Simulation summary

Calculations on Be2AsN3 (#36) with r2SCANh yield a formation energy of -0.70 eV per atom. With r2SCAN, we obtain for CaMgRh2In2 (#11) (NM calculation) a density of 6.87 g/cm³, a cohesive energy of 3.75 eV/atom and a states at Fermi level of 0.50 per eV per atom. With a Pourbaix diagram (r2SCAN+rVV10, with tabulated energies of ions and oxides), we obtain for plumboselite (Pb3O2(SeO3)) a largest share of its atoms other than O and H that dissolve or leave as gas from pH 5 to 9 and from 0.6 to 1 V of 100 %, a volume of the solids with oxygen that it turns into where it is least stable from pH 5 to 9 and from 0.6 to 1 V, over its own of 0.0, a largest driving force to decompose in water from pH 5 to 9 and from 0.6 to 1 V of 0.13 eV per atom and a log10 of its highest solubility in mol/kg from pH 5 to 9 and from 0.6 to 1 V of 0.00. With r2SCAN, we obtain for ZnInSnN3 (#9) a density of 6.66 g/cm³, an energy above competing phases of 14 meV/atom and a cohesive energy of 3.66 eV/atom. With r2SCAN, we obtain for NaCaV2O6 (C2/m) a shear modulus of 45 GPa and a Young's modulus of 113 GPa. Calculations on B2O3 (boron oxide) (#43) with r2SCAN yield a density of 1.92 g/cm³, an energy above competing phases of 55 meV/atom and a cohesive energy of 6.67 eV/atom. In the lab, B2O3 (amorphous) shows a density of 1.85 g/cm³ (annealed glass). In the lab, B2O3 (phase not stated) shows a cohesive energy of 3145.7 kJ/mol (298 K, standard enthalpy of atomisation). With r2SCAN+rVV10, we obtain for KTiVO5 (#14) a net magnetic moment of 0.00 μB per atom. Calculations on AgTiF6 (#5) with r2SCAN+U (remark: the magnetic order is undecided) yield a largest atomic moment of 0.52 μB, a magnetisation of 0.10 T and a lead of parallel spins over the best other order of 0.0 meV per magnetic atom. With r2SCAN, we obtain for Mn7Co3Ga2C2 (#139) a volume of 12.0 Å³ per atom. Calculations on Mg2ScAlSe5 (#164) with r2SCAN+rVV10 yield a density of 4.18 g/cm³, an energy above competing phases of 27 meV/atom and a cohesive energy of 4.25 eV/atom. With r2SCAN, we obtain for MnCr2S4 (manganese thiochromite) (#12) a net magnetic moment of 0.00 μB per atom. Experiment gives MnCr2S4 (Fd-3m) a net moment of 0.176 μB/atom (roughly, in a non-collinear structure of the Yafet–Kittel type, at 1.8 K, by SQUID magnetometry, on a single crystal). Calculations on RbLuF4 (#11) with HSE06 yield a calculated band gap of 8.92 eV. With PBE, we obtain for Nd3Mg13 (#160) (remark: 4f moments left out) a net magnetic moment of 0.00 μB per atom. With PBE, we obtain for Ti2ReB2 (#127) a density of 8.99 g/cm³, an energy above competing phases of -46 meV/atom, a cohesive energy of 7.02 eV/atom and a states at Fermi level of 0.23 per eV per atom. With PBE, we obtain for LuPt2Cu (#225) a volume of 17.0 Å³ per atom. With r2SCAN+rVV10, we obtain for SrPd2Zn2 (#139) a volume of 19.6 Å³ per atom.